Within our DFT code (r²SCAN), a sample of GaAs with 10^20.65 Be and 10^20.05 Te dopant atoms per cubic centimeter that was grown at 1000 °C (anion share 0.5, hydrogen pressure 10^−1.5 bar) before annealing at 425 °C is found to have a log10 of the holes per cm³ of 20.52, a log10 of the compensating charge per cm³ of 19.22, a log10 of the solubility per cm³ of 20.85 and a supersaturation of -0.173 eV.
Within VASP (PBE, half hole), the silicon dimer capped by H2N (left) and H (right) is found to have a N 1s shift of 0.00 eV, a Si 2p shift of the left atom of 0.69 eV and a Si 2p shift of the right atom of 0.28 eV.
ordered Ga0.5Al1.5O3 (Cm, monoclinic) was studied in HSE06 hybrid DFT, where its calculated least direct gap equals 5.86 eV. Experimentally, Ga0.5Al1.5O3 (alloy, R-3c) has a band gap of 7.88 eV (film, XPS energy-loss onset).
Within VASP (PBEsol), ZnTe, doped with 10^16.89 cm⁻³ P, grown at 1000 °C with anion share 0.31 is found to have a log10 of the holes per cm³ of 18.61, an acceptor level of 0.0447 eV, a log10 of the compensating charge per cm³ of 14.15 and a supersaturation of -1.25 eV.
BaCu2S2 (P4_2/m, tetragonal) was studied in r2SCAN meta-GGA, where its volume equals 25 Å³ per atom. Experimentally, BaCu2S2 (Pnma) has a volume of 19.67 Å³/atom (diffraction).
Within r²SCAN+rVV10, ThAuAs (Pnma) is found to have a formation energy of -0.9 eV per atom.
Within r2SCAN meta-GGA, TlVO2(SeO3) (Pna21) is found to have a formation energy of -1.6 eV per atom.
A (001) slab of LaRh2Si2 (I4/mmm, tetragonal) was studied in RPBE, where its adsorption energy of N by RPBE equals -1.22 eV.
Within r2SCAN meta-GGA, KLuO2 (R-3m, rhombohedral) is found to have a static permittivity that screens a point charge of 12.9.
Within an optimally tuned hybrid with spin-orbit coupling, K2PtF6 (potassium hexafluoroplatinate(IV)) (P-3m1, trigonal) is found to have a calculated band gap of 7.6 eV.
Within vdW-DF-cx, TiS3 (titanium trisulfide) (P2_1/m, monoclinic) is found to have a formation energy of -1.1 eV per atom.
AcTcSi (P4/nmm, tetragonal) was studied in r2SCAN meta-GGA, where its density equals 8.25 g/cm³, its energy above competing phases equals 1 meV/atom, its cohesive energy equals 5.35 eV/atom and its states at Fermi level equals 0.70 per eV per atom.
Within r2SCAN meta-GGA, Cu5Hg2Ga5Cl24 (P2, monoclinic) is found to have a volume of 26 Å³ per atom.
Within RPBE, the (10-1) surface of α-ThC2 (C2/c) is found to have an energy of H2's fragments side by side in RPBE of 0.61 eV.
HgIn2S4 (mercury indium sulfide) (P2_1/m, monoclinic) was studied in HSE06 hybrid DFT, where its calculated least direct gap equals 1.49 eV. When HgIn2S4 (Fd-3m) is measured, the smallest direct gap is 1.75 eV (optical reflection).
Within DFT (PBEsol), Lu3InSe6 (Fdd2) is found to have a density of 7.08 g/cm³.
a crystal of GaSb with zinc doping of 10^19.9 per cm³, thermally annealed at 400 °C following 700 °C growth at anion share 0.65 under hydrogen at 10^−1 bar was studied in VASP (PBEsol with hybrid band edges), where its log10 of the holes per cm³ equals 19.90, its acceptor level equals 0.0107 eV, its log10 of the solubility per cm³ equals 20.38 and its supersaturation equals -0.277 eV.
Within r²SCAN+rVV10, LiBaYTe3 (Cmcm, orthorhombic) is found to have a volume of 32 Å³ per atom.
Li4Ti5O12 (C2/c) was studied in DD-r²SCANH, where its excess of the least direct gap over the band gap by DD-r2SCANH equals 0.08 eV.
CsNaPd4As4 (C2/m) was studied in r2SCAN meta-GGA, where its volume equals 23 Å³ per atom.
Within r²SCAN+rVV10, BaAuH (P63/mmc) is found to have a density of 8.38 g/cm³, an energy above competing phases of 150 meV/atom, a cohesive energy of 3.36 eV/atom and a states at Fermi level of 0.26 per eV per atom.
Within our DFT code (PBEsol), SiO2: α-quartz with 2 B and 3 O added, in charge state −2, structure 780d2a is found to have an energy from the start of -1.10 eV.
Within r2SCAN meta-GGA, KMgBO3 (P2_13, cubic) is found to have a calculated least direct gap of 5.27 eV.
Ba3Ta5N10 (Cm) was studied in DFT (PBE), where its volume equals 15 Å³ per atom.
Li4TiS4 (I-42m, tetragonal) was studied in r²SCAN+rVV10, where its net magnetic moment equals 0.0 μB per atom.
Within r2SCAN meta-GGA, the (110) surface of PaB2P2N7 (Pmn21) is found to have an ionization potential of 5.5 eV.
LiCl·H2O (Imma, orthorhombic) was studied in r2SCAN meta-GGA, where its density equals 1.79 g/cm³, its energy above competing phases equals 7 meV/atom and its cohesive energy equals 3.55 eV/atom. Experimentally, LiCl(H2O) (tetragonal) has a density of 1.78 g/cm³.
Within r2SCAN meta-GGA, Li2SiO3 (lithium metasilicate) (C222_1, orthorhombic) is found to have a volume of 10 Å³ per atom. Measurements on Li2SiO3 (Cmc21) find a volume of 9.84 Å³/atom (diffraction).
RbNdO2 (R-3m, rhombohedral) was studied in a learned potential, on slabs that it relaxed and DFT didn't, where its mean surface energy of the equilibrium shape, from slabs that a learned potential relaxed and DFT didn't equals 0.60 J/m², its share of the equilibrium shape on its main form of face, from slabs that a learned potential relaxed and DFT didn't equals 84 %, its flatness of the equilibrium shape, from slabs that a learned potential relaxed and DFT didn't equals 1.13, its elongation of the equilibrium shape, from slabs that a learned potential relaxed and DFT didn't equals 1 and its sphericity of the equilibrium shape, from slabs that a learned potential relaxed and DFT didn't equals 0.84.
Within r²SCAN+rVV10, Ti2Rh (I4/mmm) is found to have a density of 7.30 g/cm³, a cohesive energy of 5.88 eV/atom and a states at Fermi level of 0.39 per eV per atom. When Ti2Rh (phase not stated) is measured, the density is 6.76 g/cm³.
WTe2 (Pnma) was studied in r²SCAN+D4, where its formation energy equals -0.1 eV per atom. Experimentally, WTe2 (Pmn21) has a formation enthalpy of -38 kJ/mol (single crystal, 298.15 K, fluorine combustion calorimetry).
LiGeBr3 (R-3, rhombohedral) was studied in r²SCAN+rVV10, where its density equals 4.00 g/cm³, its energy above competing phases equals 34 meV/atom and its cohesive energy equals 3.02 eV/atom.